Q: What does MACE-MPA-0 (machine-learned potential) give for As1 Nb1 P1 Ta1 (Pc) (ε_biax = +1.6% in the (010) plane)?
A: The cell volume per atom is 16.9 Å^3/atom.

Q: What does DFT-PBEsol give for Mg2 Se3 Te1 Zn2 (Pm)?
A: The cell volume per atom is 25.7 Å^3/atom.

In experiments on unstrained InP3O9 (Cc), the volume is 13.12 Å³/atom (diffraction).
Task: estimate the DFT-PBE result for indium metaphosphate (InP3O9) (Cc) (ε_biax = -0.5% in the (001) plane).
Answer: cell volume per atom 13.8 Å^3/atom

As measured, unstrained NiAl (Pm-3m) has a volume of 11.96 Å³/atom (diffraction).
Q: What does EAM (force field) give for B2 nickel monoaluminide (Pm-3m) (-1% uniaxial deformation along [111])?
A: The cell volume per atom is 13.3 Å^3/atom.